Computed values

CaB2HfO6 in R-3c by r²SCAN => volume 11.3 Å^3/atom
Cd3STe2 in P63mc by r2SCAN+SOC => formation energy per atom -0.60 eV atom⁻¹
NbAlCaSrO6 in F-43m by GGA-PBEsol => θ_D from elastic constants 685.5 K
Zr3YN4 in Cmmm by r²SCAN => electron-phonon coupling constant λ 0.664, 300 K electron mean free path 5.618 nm
Pt5CdP in P4/mmm, constrained to the MgPt5P lattice by HSE => electronic DOS in a window of about ±0.2 eV centered on the Fermi energy 0.315 states/eV per atom
CrB-type ScSi, uniaxial strain ∥ [010]: -3%, transverse dimensions constant by HSE => computed bandgap energy 0.00 eV [measured: unstrained ScSi (Cmcm): band gap 0 eV (metallic, no gap)]
CuSiSO2 in Pmc21, at 4 gigapascals by rVV10 (remark: doubtful: the k-mesh, or the interpolation on it, may be too coarse) => magnetic moment 0.08 Bohr magnetons per atom
CrRh3 in Pm-3m by r2SCAN-L => formation energy per atom -0.11 eV atom⁻¹
Sn3Ga3Au2CuZr3 in P-1, -3% isotropic strain within the (010) plane by HISS => volume 18.2 Å^3/atom
AuTa in Cmcm, constrained to the TaPt lattice by EAM (force field) => softest optical mode frequency at q = 0 (negative if unstable) -35.49 cm^-1
SrRaSTe in R3m, uniaxial strain ε = +1% along [0001] by PET-MAD-S 1.6 (machine-learned potential) => strain energy 0.348 meV atom⁻¹, stress along the uniaxial loading direction (positive for tension) 0.289 GPa
GaTa4C2As in P-6m2 by GGA-PBEsol (remark: without LO-TO splitting) => highest-frequency Γ mode without LO–TO splitting 665 cm^-1
Bi2PtSr in Cmmm by r²SCAN => θ_D from elastic constants 142.6 K [measured: Bi2PtSr (orthorhombic LuNiSn2-type, Pnma): Debye temperature 173 K (ceramic, calorimetric, low-temperature heat capacity)]
Mo2NbHfC4 in Pmm2 by GGA-PBEsol => electronic DOS in a window of about ±0.2 eV centered on the Fermi energy 0.435 states/eV per atom, Voigt–Reuss–Hill shear modulus 178.2 GPa, VRH-averaged elastic modulus E 450.6 GPa, Poisson's ratio (Hill) 0.265, polycrystalline longitudinal elastic wave velocity v_l 7.530 km/s, polycrystalline transverse sound velocity 4.260 km/s
VRbI3 in P63/mmc, constrained to the CsVI3 lattice by r²SCAN => magnetic moment 0.60 Bohr magnetons per atom
Ca3Ag2Ge in P4/mmm by MACE-MPA-0 (machine-learned potential) => Voigt–Reuss–Hill shear modulus 18.73 GPa, VRH-averaged elastic modulus E 47.87 GPa, second-order elastic constant C11 53.12 GPa, second-order elastic constant C12 26.54 GPa, second-order elastic constant C13 27.82 GPa, second-order elastic constant C33 52.77 GPa